PBE0 predicts that strontianite (SrCO3) (Pnma) has a unit cell dimension a of 6.077 angstrom, a b of 5.110 angstrom and a cell length c of 8.431 angstrom. Measurements on SrCO3 (Pnma) find a = 6.027, b = 5.107, c = 8.414 Å (diffraction, on the paper's own axes). HSEsol predicts that NaV2O4 (C2/c) has a calculated band gap of 1.46 eV. r²SCAN0 gives BaSO4 (Pnma) a formation energy from the elements of -2.51 eV atom⁻¹. As measured, it has a formation enthalpy of -1473.2 kJ/mol (298 K). B3LYP predicts that CsLiSO4 (Pnma) has a volume per atom of 17.1 A^3/atom. In the lab, it shows a volume of 16.19 Å³/atom (diffraction). B3LYP predicts that zinc-blende gallium antimonide (F-43m, No. 216) (remark: without LO-TO splitting) has a highest optical phonon frequency at Γ of 213 cm⁻¹. As measured, it has a highest zone-centre phonon of 225.6 cm⁻¹ (zinc blende, Raman scattering). r²SCAN+rVV10 predicts that Ga3Rh (P4_2/mnm, No. 136) has a binding energy per atom relative to free atoms of 4.15 eV atom⁻¹. rev-vdW-DF2 gives Cr3C2 (Pnma) a magnetic moment of 0.00 μ_B/atom. BEEF-vdW gives In(OH)3 (R-3) a volume per atom of 9.7 A^3/atom.